DFT results

Within r2SCAN, ordered Mg0.5Cd0.5Se (Cm) is found to have a lattice constant a of 14.16 angstrom, a cell parameter along the b axis of 4.276 angstrom, a unit cell dimension c of 7.378 angstrom, a crystallographic density D_x of 4.450 g/cm³, an average nearest-neighbor distance ⟨d_NN⟩ of 2.590 angstrom and a lattice parameter β (conventional cell) of 100.1 deg. The (001) facet of V11Mo (Immm) (19.0 Å thin film) was studied in LDA (remark: doubtful: it includes the strain energy of another functional's geometry), where its surface energy σ equals 2.90 J/m2. ordered Sr0.75Ca0.25FeO3 (Amm2) was studied in PBEsol+DMFT, where its largest persistent d-electron local moment in the paramagnet equals 3.630 μ_B and its largest equal-time local magnetic moment of any d shell equals 3.806 μ_B. P substituting for Se (site 2 of 2) in SeO2 (Pmc21) (1 in 8) was studied in r²SCAN+D3(BJ), where its energy of substitution equals -2.16 eV. A neutral Al antisite on the Zr site (14-fold site) in Zr6FeAl2 (P-62m) (supercell of 27 atoms) was studied in HSE12s, where its density of states N(E) averaged over approximately E_F ± 0.4 eV equals 0.781 states/eV per atom. Within PBE0, BaSb2Al2O7 (R32) is found to have a computed bandgap of 5.17 eV. A neutral S vacancy (site 4 of 4) in Cd4ZnS4Te (Imm2) (30-atom cell, from the pure elements) was studied in LDA (remark: doubtful: it includes the strain energy of another functional's geometry), where its formation enthalpy equals 4.08 eV. Within r²SCAN+SOC, Sn on the Sb site (next to 4 Al) in ordered In0.4Al0.6As0.6Sb0.4 (Imm2) (site fraction 1/10) (remark: doubtful: it includes the strain energy of another functional's geometry) is found to have an energy of substitution of 1.47 eV. Within PBEsol, the (11-20) facet of CaVB4 (P6/mmm) (9.1 Å thin film) is found to have a computed bandgap of 0.00 eV. Within HSE06+D3(BJ), an ultrathin sheet of zirconium ditelluride (P6_3mc) (3-layer stack) is found to have a density of states N(E) averaged over approximately E_F ± 0.2 eV of 0.162 states/eV per atom. The (110) facet of TiV4Pt5 (P4/mmm) (3.8 Å thin film) was studied in r²SCAN+D3(BJ), where its density of states N(E) averaged over approximately E_F ± 0.2 eV equals 1.192 states/eV per atom. Within PET-MAD-S 1.6 (machine-learned potential), Ti3Zn2N (P4_132) is found to have a G_H of 100.7 GPa, a polycrystalline Young's modulus (Hill) of 248.4 GPa, a C11 of 282.1 GPa, a C12 of 92.24 GPa, a C44 of 104.7 GPa and a VRH Poisson's ratio of 0.234. Within r2SCAN, MnNi6Ga (P-6m2) (remark: doubtful) is found to have a formation enthalpy of -0.20 eV/atom. A neutral Se-site vacancy (site 1 of 3) in Ti5Se8 (C2/m) (supercell of 26 atoms) was studied in r2SCAN, where its density of states N(E) averaged over approximately E_F ± 0.4 eV equals 0.755 states/eV per atom. Within SevenNet-l3i5 (machine-learned potential), ordered In0.5Ga0.5As0.75Sb0.25 (Cm) is found to have a formation enthalpy of -0.21 eV/atom. Within r²SCAN+rVV10, CoPt3 (R-3m) is found to have a total magnetic moment per atom of 0.77 μ_B/atom. In the lab, Co0.25Pt0.75 (Pm-3m) shows a saturation moment per atom of 0.7 μB. The (101) facet of Ir2AuSi2 (I4/mmm) (10.4 Å thin film) was studied in r2SCAN, where its density of states N(E) averaged over approximately E_F ± 0.2 eV equals 0.260 states/eV per atom. Within PET-OMat-S (machine-learned potential), Y6BiSe5 (C2/m) is found to have an incompressibility of 69 GPa. Within HSE06, Rb on the Sr site in orthorhombic SrCuO2 (site fraction 1/8) is found to have a density of states N(E) averaged over approximately E_F ± 0.4 eV of 0.115 states/eV per atom. Within WC, Cd on the Ag site in AgAl4 (I4/mmm) (site fraction 1/5) (remark: doubtful: it includes the strain energy of another functional's geometry) is found to have an energy of substitution of 0.57 eV. Within HSE06, a neutral Ba interstitial in BaCrP2O7 (P-1) (supercell of 44 atoms) is found to have a computed widest DOS gap near the Fermi level E_F of 2.424 eV, a computed electronic gap between occupied and empty levels of 2.424 eV, a total magnetic moment per cell of 18 μ_B and a maximum local spin moment of 3.996 μ_B. Zr2PtGeSi (C2/m) was studied in r2SCAN, where its density of states N(E) averaged over approximately E_F ± 0.4 eV equals 0.442 states/eV per atom, its G_H equals 75.38 GPa, its polycrystalline Young's modulus (Hill) equals 196.2 GPa, its VRH Poisson's ratio equals 0.301, its polycrystalline longitudinal elastic wave velocity v_l equals 5.401 km s⁻¹ and its shear sound speed (polycrystalline) equals 2.880 km s⁻¹. Within BEEF-vdW, a (100) film of BaAu2InSn (about 9 Å thick) is found to have a workfunction of 3.97 eV. Within PBEsol, a neutral Pt-site vacancy (8-fold site) in Ca2TaPt3Ge4 (P-4m2) (supercell of 30 atoms) is found to have a density of states N(E) averaged over approximately E_F ± 0.4 eV of 0.449 states/eV per atom. An ultrathin sheet of ordered Hf0.5Ti0.5Se2 was studied in mTASK, where its electron affinity equals 4.97 eV. Within LDA, Zn on the Al site in Mg3Ag4Al (R-3m) (site fraction 1/4) is found to have a density of states N(E) averaged over approximately E_F ± 0.4 eV of 0.264 states/eV per atom. Within PBEsol, the (110) facet of Hf2PdCu (P4/mmm) (4.6 Å thin film) is found to have a computed bandgap of 0.00 eV. CrPt5 (Cm) was studied in PET-OMat-S (machine-learned potential), where its formation enthalpy equals -0.10 eV/atom. Within HSE06, Te on the Ta site in tantalum(V) oxide (Cmmm) (25% Te doping) is found to have a computed widest DOS gap near the Fermi level E_F of 1.330 eV and a computed electronic gap between occupied and empty levels of 0.000 eV. In the lab, undoped Ta2O5 (phase not stated) shows a band gap of 4.2 eV (300 K). Within r2SCAN, the (110) facet of ordered Ba0.8Sr0.2Au (P4/mmm) (5.5 Å thin film) is found to have an average nearest-neighbor distance ⟨d_NN⟩ of 3.161 angstrom, a film thickness t from the outermost nuclear positions of 3.044 angstrom and a minimum nearest-neighbour distance of 3.057 angstrom. An ultrathin sheet of Cu2SnCl6 (R-3) (1 layer thick) was studied in r²SCAN+rVV10, where its cleavage energy E_cl equals 0.26 J/m2. Within PBEsol, Li on the Te site (site 3 of 5) in Ga7Te10 (R32) (site fraction 1/20) is found to have an energy of substitution of 0.03 eV.